1. Ge2 Hf1 O8 Sn1 in I$\bar{4}$: DFT-PBE ρ 7.361 g/cc, avg. NN distance r$_{NN}$ 1.862 angstrom, a 4.889 angstrom, c 10.77 angstrom, average of the 8 shortest interatomic distances from the Sn site 2.223 angstrom
2. B4 Ga1 P5 in Cm: PET-OMAD-S (machine-learned potential) Debye temperature from elastic constants 763.4 K
3. Al1 B1 N2 in Pmn2$_1$: DFT-PBEsol (remark: without LO-TO splitting) highest Γ-point phonon frequency 993 cm⁻¹
4. Cd5S2Se2Te in I4mm: SCAN average DOS within approximately ±0.2 eV of the Fermi level 0.087 states/eV per atom
5. ordered Mo$_{0.5}$W$_{0.5}$S$_2$, nanosheet, in-plane strain: +3%, biaxial: GFN1-xTB (tight binding) elastic strain energy 19.80 meV/atom, average in-plane stress (tensile positive) 3.299 N/m
6. ordered In$_{0.75}$Ga$_{0.25}$Te$_{0.5}$Se$_{0.5}$ in P3m1, uniaxial strain ε = -3% along [1$\bar{1}$00]: PBE+D3(BJ) (remark: without LO-TO splitting) highest Γ-point phonon frequency 249 cm⁻¹
7. F3 Fe1 K1 in P4/mmm, shear strain of +4.5% between the [001] and [110] directions: DFT-PBEsol avg. NN distance r$_{NN}$ 2.207 angstrom, smallest first-neighbour distance of potassium 2.856 angstrom, first-shell K bond distance (max.) 2.949 angstrom
8. H2 Na5 P6 Sb5 in Cm: PET-OMat-S (machine-learned potential) E$_f$ -0.1 eV atom⁻¹
9. Se10 Ta3 V1 in Pm, 5 GPa: DFT-HSE06 computed E$_{gap}$ 0.0 eV
10. Br1 Cd1 Hg1 P1 in Pmm2: HSE06@PBE computed E$_{gap}$ 1.7 eV
11. TlTeCl, sheet: DFT-PBE computed E$_{gap}$ 1.1 eV
12. Mo2 Ta1 W1 in P2/m, under biaxial strain of -2% in the (001) plane: RPBE average DOS within approximately ±0.2 eV of the Fermi level 0.430 states/eV per atom, average Fermi velocity 7.241 10⁵ m/s, elastic strain energy 17.12 meV/atom, average in-plane stress (σ$_{xx}$ + σ$_{yy}$)/2 (tensile > 0) -8.297 GPa
13. Nb1 O4 V1 in P2$_1$/c, spin-unpolarized: DFT-r2SCAN (remark: doubtful: it includes the strain energy of another functional's geometry) energy relative to the ferromagnetically initialized configuration 823.1 meV per V atom
14. ordered Hf$_{0.25}$Zr$_{0.75}$Se$_2$ in C2/m: DFT-r2SCAN ρ 5.751 g/cc, avg. NN distance r$_{NN}$ 2.678 angstrom, a 16.27 angstrom, b lattice parameter 3.859 angstrom, c 12.15 angstrom, β angle of the conventional unit cell 124.9 °
15. SrHfO3 in Cmcm, -0.5% uniaxial strain along [100]: DFT-PBE m$_e$* 0.58 m₀
16. Al1 Co2 Nb1 in P4/mmm: DFT-PBE elastic tensor component C$_{13}$ 145.5 GPa, elastic tensor component C$_{33}$ 289.7 GPa, elastic tensor component C$_{44}$ 116.2 GPa, VRH Poisson's ratio 0.295, polycrystalline longitudinal sound velocity 6.411 km s⁻¹, aggregate shear-wave velocity V$_S$ 3.454 km s⁻¹
17. Si2 Ta1 Zr1 in Pmmm: DFT-PBE average DOS within approximately ±0.2 eV of the Fermi level 0.528 states/eV per atom, average Fermi velocity 5.683 10⁵ m/s
18. rutile-type MnF$_2$: SCAN (remark: not the ground state) maximum atom-resolved spin moment 4.535 μ_B [measured: ordered moment 5 μB (rutile, for Mn)]
19. WReSSe3 in P3m1: DFT-r2SCAN average DOS within approximately ±0.2 eV of the Fermi level 0.399 states/eV per atom, near-E$_F$ spin polarization 69.58 %, maximum atom-resolved spin moment 0.832 μ_B
20. Au1 In1 Se1 in Cmme: DFT-PBE ρ 6.240 g/cc, avg. NN distance r$_{NN}$ 2.630 angstrom, a 6.073 angstrom, b lattice parameter 10.86 angstrom, average of the 2 shortest interatomic distances from the Se site 2.456 angstrom
21. Li1 Pt3 in Pm$\bar{3}$m: PW91 VRH Poisson's ratio 0.312, polycrystalline longitudinal sound velocity 4.151 km s⁻¹, aggregate shear-wave velocity V$_S$ 2.168 km s⁻¹, Debye temperature from elastic constants 295.4 K
22. ordered CuSn$_{0.5}$Ge$_{0.5}$O$_3$ in R3: DFT-PBEsol ρ 6.675 g/cc, avg. NN distance r$_{NN}$ 1.954 angstrom, a 5.113 angstrom, c 13.66 angstrom, average of the 3 shortest interatomic distances from the Cu site 2.018 angstrom
23. Te1 Zn1 in P6$_3$mc, uniaxial strain ε = +0.75% along [11$\bar{2}$0]: MACE-MPA-0 (machine-learned potential) volume 30 A^3/atom [measured: unstrained Te1 Zn1 (F-43m): volume 28.22 Å³/atom (diffraction)]
24. Ge2 N4 Si1 in Pm: DFT (LDA) computed minimum direct energy gap 2.902 eV